r²SCAN predicts that CuRbTeSe₃ (space group P2₁2₁2₁, no. 19) has a theoretical energy band gap of 0.81 eV.

HSE gives MoBO3 (space group R-3c) a formation enthalpy of -2.10 eV per atom.

r2SCAN+rVV10 gives antifluorite magnesium stannide (space group Fm3̄m, no. 225) a formation enthalpy of -0.26 eV per atom. Measurements on it find a formation enthalpy of -76.57 kJ/mol (antifluorite, 300 K).

r²SCAN gives Zr3GeO8 (space group I-42m) a ρ of 5.97 g cm⁻³, an E_hull (compound itself excluded from the hull) of 2 meV/atom and a cohesive energy of the solid of 6.91 eV per atom.

HSEsol gives KCu2ScB2S6 (space group P-3) a theoretical smallest valence-to-conduction band separation at the same k-point of 2.64 eV, a ρ of 2.73 g cm⁻³ and an E_hull (compound itself excluded from the hull) of 63 meV/atom.

r²SCAN gives SnSiO4 (space group Cmcm) an ε∞ (r2SCAN) of 3.26.

rev-vdW-DF2 gives Ba₈Bi₃C₆H₆Te₃I₄F₁₅ (space group P3, no. 143) a volume of 20.9 Å3/atom.

r2SCAN+rVV10 gives SiS2 (space group P-4m2) a volume of 21.1 Å3/atom. Measurements on SiS2 (I-42d) find a volume of 21.34 Å³/atom (diffraction).

r²SCAN gives Sn₂CuCa₆N (111) (space group Fm3̄m, no. 225) a surface energy per unit area of 0.67 J m-2.

r²SCAN predicts that the (010) surface of ZnInON (space group Pca21) has a surface energy per unit area of 0.90 J m-2.

Meep, on r2SCAN+U with the gap of HSE06 predicts that WVAlO₆ (space group P4₂nm, no. 102) has a wire-grid extinction ratio (ER) at λ = 193 nm of 28.3 dB and a wire-grid polarizer transmittance at 193 nm of 28 %.

Boltzmann equation in the hybrid HSE06 predicts that Ni₃MgO₄ (space group Pm3̄m, no. 221) (temperature: 300) (remark: without scattering by spins) has a κph anisotropy ratio (max/min, 300 K, HSE06-BTE) of 1.00.

r2SCAN+rVV10, from the optical spectrum gives Ca2InSb13 (space group Fm-3m) a Drude plasma frequency of 4.69 eV.

r²SCAN gives Y₃S₄ (space group I4/mmm, no. 139) a net transport spin polarization along the majority-spin direction of 0.00 %, a minimum directional plasma frequency of 3.01 eV, a largest plasma energy ħω_p along any direction of 4.04 eV, a resistivity scaling figure of merit ρ0 × λ of 26.8 10⁻¹⁶ Ω m², a (ρλ)_min (best transport axis) of 24.0 10⁻¹⁶ Ω m² and a resistivity × electron MFP, worst axis of 35.2 10⁻¹⁶ Ω m².

r²SCAN predicts that ScHf7B8C4 (space group R3m) has a modulus of elasticity in shear of 218 GPa and an E-modulus of 501 GPa.

r²SCAN gives Ga₂Ti₅C₃ (space group R3̄m, no. 166) a formation enthalpy of -0.90 eV per atom.

r2SCAN+rVV10 predicts that CdRu₄Ta₂Ge (space group I4₁/amd, no. 141) has a formation enthalpy of -0.39 eV per atom.

r2SCAN+rVV10 predicts that HfBa₂S₄ (space group I4/mmm, no. 139) has a net magnetization of 0.00 μB per atom.

r²SCAN gives LiSrAlSb2 (space group P2/m) a formation enthalpy of -0.81 eV per atom.

r²SCAN predicts that TaLuP₂ (101̄4) (space group P6₃/mmc, no. 194) has a surface energy per unit area of 1.50 J m-2.

GGA-PBEsol predicts that Sc₄SiSe₃ (space group I4/mmm, no. 139) has a ρ of 4.69 g cm⁻³, an E_hull (compound itself excluded from the hull) of 16 meV/atom and a D(EF) of 0.41 per eV per atom.

r²SCAN gives Rb₅Ge₂H₄ (space group P1̄, no. 2) a theoretical energy band gap of 0.00 eV.

HSE gives CsSbAs (space group Fmmm, no. 69) a theoretical smallest valence-to-conduction band separation at the same k-point of 1.73 eV and a theoretical band gap including spin-orbit coupling of 1.40 eV.

r²SCAN gives MgCaBaTe₃ (space group R3m, no. 160) a formation enthalpy of -1.59 eV per atom.